r2SCAN+rVV10 predicts that trigonal VWSTe$_{3}$ (space group P3m1) (same cell size and shape as WMoSTe$_{3}$) has a D(E) averaged from about 0.4 eV below to about 0.4 eV above E$_{F}$ of 0.229 states/eV per atom, a spin polarization near the Fermi level of 4.40 % and a maximum local spin moment of 1.131 Bohr magnetons. DFT-LDA gives trigonal Al$_{3}$Ti$_{9}$C$_{2}$N (space group P$\bar{3}$m1) (-3.6% biaxial (10$\bar{1}$0) strain at constant perpendicular cell length) a D(E) averaged from about 0.4 eV below to about 0.4 eV above E$_{F}$ of 0.699 states/eV per atom. DFT-LDA predicts that orthorhombic PtTaSi (space group Pnma) has a D(E) averaged from about 0.4 eV below to about 0.4 eV above E$_{F}$ of 0.521 states/eV per atom. HISS predicts that orthorhombic ReTa$_{3}$S$_{6}$Se$_{2}$ (space group Imm2) ((010) in-plane biaxial strain of +3%) has a D(E) averaged from about 0.4 eV below to about 0.4 eV above E$_{F}$ of 0.292 states/eV per atom. HSE06 hybrid DFT gives Y3Ni4Pb4 (space group Immm) a D(E) averaged from about 0.4 eV below to about 0.4 eV above E$_{F}$ of 0.449 states/eV per atom. When VAu4 (I4/m) is measured, the ordered moment is 1 μB (for V, pulsed-field magnetization). HSE12s predicts that VAu4 (space group C2/m) has a D(E) averaged from about 0.4 eV below to about 0.4 eV above E$_{F}$ of 0.237 states/eV per atom and a maximum local spin moment of 2.589 Bohr magnetons. DFT-LDA predicts that trigonal GaBNSb (space group P3m1) (under 4.5 GPa) has a D(E) averaged from about 0.4 eV below to about 0.4 eV above E$_{F}$ of 0.145 states/eV per atom. HSE06 hybrid DFT gives orthorhombic VMnWReTa$_{4}$ (space group Pmm2) a D(E) averaged from about 0.4 eV below to about 0.4 eV above E$_{F}$ of 0.528 states/eV per atom.